Calculated properties

Task: estimate the HSE06 result for Li3ClI2 [Imm2, #44].
Answer: a 4.328 Å, lattice parameter b 13.05 Å and c-axis lattice parameter 6.014 Å

Task: estimate the r2SCAN+SOC result for Ba5ZnIn2 [Pbam, #55].
Answer: electronic density of states near the Fermi level (within about 0.4 eV) 0.882 states/eV per atom

Task: estimate the PBEsol+DMFT result for Cr5Ir4 [I4/mmm, #139].
Answer: maximum PM-phase persistent d-shell moment 0.648 μB, largest instantaneous d-shell magnetic moment 2.151 μB and effective mass enhancement 1.480

Q: What does r2SCAN give for Sn4Ge4SeSTe6 [Pm, #6] (remark: doubtful: it includes the strain energy of another functional's geometry)?
A: The formation enthalpy is -0.15 eV per atom.

Task: estimate the r2SCAN+rVV10 result for Hg_Zn (site 4 of 4) in Ir3Zn7 [P-1, #2] (sublattice concentration 1/21).
Answer: energy of substitution 0.99 eV

Task: estimate the PBEsol result for Ti2Ta2C3 [C2/m, #12].
Answer: calculated energy band gap 0.00 eV

Task: estimate the rev-vdW-DF2 result for neutral V_Pt (site 2 of 4) in Sr3Pt8Zn [Cm, #8] (36-atom host supercell, chemical potentials taken from the elemental phases) (remark: doubtful: it includes the strain energy of another functional's geometry).
Answer: energy of formation 2.10 eV

Task: estimate the optB88-vdW result for a (010)-oriented In3AsSb2 surface [C2/m, #12] (thickness t = 8.9 Å).
Answer: electronic density of states near the Fermi level (within about 0.2 eV) 0.479 states/eV per atom

Q: What does rev-vdW-DF2 give for Cl_S in strontium disulfide (SrS2) [C2/c, #15] (sublattice concentration 1/16) (remark: doubtful)?
A: The calculated largest energy gap near the Fermi level is 0.512 eV.
As measured, SrS2 (C2/c) has a band gap of 2.47 eV (nanostructure, diffuse reflectance).

Q: What does HSEsol give for Ba2Sr4TiO8 [I4/mmm, #139] (remark: doubtful: it includes the strain energy of another functional's geometry)?
A: The mixing enthalpy with respect to Fm-3m Sr6TiO8 and Fm-3m Ba6TiO8 is 31.93 meV atom⁻¹.

Task: estimate the PBEsol result for the (11-20) surface of IrB [P-6m2] (4.5 Å film).
Answer: WF 5.51 eV

Q: What does HSE06 give for S substituting for O (site 2 of 2) in Ca3WO6 [R-3] (1 in 24)?
A: The calculated largest energy gap near the Fermi level is 3.833 eV and the calculated energy gap between occupied and unoccupied states is 3.833 eV.
Experimentally, undoped Ca3WO6 (P21/c) has a band gap of 3.6 eV (powder, diffuse reflectance).

Task: estimate the PBEsol+DMFT result for CoGa2 [Fm-3m, #225].
Answer: maximum PM-phase persistent d-shell moment 0.167 μB, largest instantaneous d-shell magnetic moment 1.358 μB and effective mass enhancement 1.324

Q: What does PBEsol give for a (010)-oriented Ba3IrO6 surface [C2/m, #12] (thickness t = 9.0 Å) (remark: not the ground state; doubtful: the cell isn't fully relaxed)?
A: The WF is 3.81 eV.

Task: estimate the HSE06 result for a (101)-oriented La5Cu4Zn surface [P4/mmm, #123] (thickness t = 7.1 Å) (remark: doubtful).
Answer: electronic density of states near the Fermi level (within about 0.2 eV) 0.822 states/eV per atom

Task: estimate the EV93 result for a (010)-oriented MgCdS2 surface [Pna2_1, #33] (thickness t = 8.1 Å).
Answer: ionization potential (IP) 6.10 eV

Task: estimate the EAM (force field) result for the (100) surface of Ti2Pd2Ag [P4/mbm] (7.4 Å film).
Answer: surface energy 1.23 J m⁻²

Q: What does SevenNet-l3i5 (machine-learned potential) give for Zn3GaAlN4 [Cc, #9]?
A: The bulk modulus B0 is 93 GPa.

Q: What does PBEsol give for Pt_Sc (site 1 of 2) in scandium sesquisulfide (Sc2S3) [Fddd, #70] (sublattice concentration 1/16)?
A: The energy of substitution is 5.22 eV.

Task: estimate the SCAN+rVV10 result for the (101) surface of Ta4FePt [P4/mcc] (7.9 Å film) (remark: doubtful: it includes the strain energy of another functional's geometry).
Answer: surface energy 3.02 J m⁻²

Q: What does PBEsol give for neutral Al_i in Mg3Al2Se6 [R3, #146] (33-atom simulation cell) (remark: doubtful)?
A: The net spin magnetic moment per cell is 0.334 μB and the largest single-site spin moment (m_max) is 0.046 μB.

Task: estimate the SG4 result for Nb2WMoSi8 [Cmm2].
Answer: electronic density of states near the Fermi level (within about 0.4 eV) 0.264 states/eV per atom

Task: estimate the r2SCAN result for Na_Cu (site 2 of 2) in Cu2ZnGeTe4 [I-4, #82] (sublattice concentration 1/8).
Answer: a 6.111 Å, c-axis lattice parameter 11.98 Å, average distance from the dopant site to its 4 nearest neighbors 2.869 Å and volumetric strain based on volume per atom 2.801 %

Task: estimate the BEEF-vdW result for hexagonal nickel nitride.
Answer: electronic density of states near the Fermi level (within about 0.4 eV) 0.706 states/eV per atom

Q: What does HSE06 give for LuScNb2Si2 [P4mm, #99]?
A: The electronic density of states near the Fermi level (within about 0.4 eV) is 0.632 states/eV per atom.

Task: estimate the BEEF-vdW result for a neutral Pt-on-Ba antisite in Ba2CaPt7B2 [C2/m] (36-atom cell).
Answer: electronic density of states near the Fermi level (within about 0.4 eV) 0.321 states/eV per atom

Task: estimate the r2SCAN result for Cu substituting for Mg in Sr2MgZn [R3m] (1 in 7).
Answer: electronic density of states near the Fermi level (within about 0.4 eV) 0.882 states/eV per atom

Q: What does HSE06 give for a (100)-oriented Mg4Ag3 surface [I4/mmm, #139] (thickness t = 6.6 Å)?
A: The electronic density of states near the Fermi level (within about 0.2 eV) is 0.231 states/eV per atom.

Q: What does M08-HX give for Cl_S (site 2 of 4) in Sn2WMoS8 [P-6m2, #187] (dopant: Cl, 12.5%) (remark: doubtful: a hybrid seldom loses a moment, so this one has probably kept a false state from its start)?
A: The calculated largest energy gap near the Fermi level is 0.261 eV, the calculated energy gap between occupied and unoccupied states is 0.000 eV, the net spin magnetic moment per cell is 0.120 μB and the largest single-site spin moment (m_max) is 0.124 μB.

Task: estimate the HSEsol result for Ba2CN2Br2 [C2/m].
Answer: conduction-band effective mass 0.42 m0

Task: estimate the HSE06 result for Pb3Cd3S4Se2 [Cm, #8].
Answer: calculated largest energy gap near the Fermi level 1.740 eV and calculated energy gap between occupied and unoccupied states 1.740 eV

Q: What does TASK give for the (10-10) surface of Pb4Cd2Se5Te [P-3m1] (7.4 Å film)?
A: The electron affinity (EA) is 3.19 eV.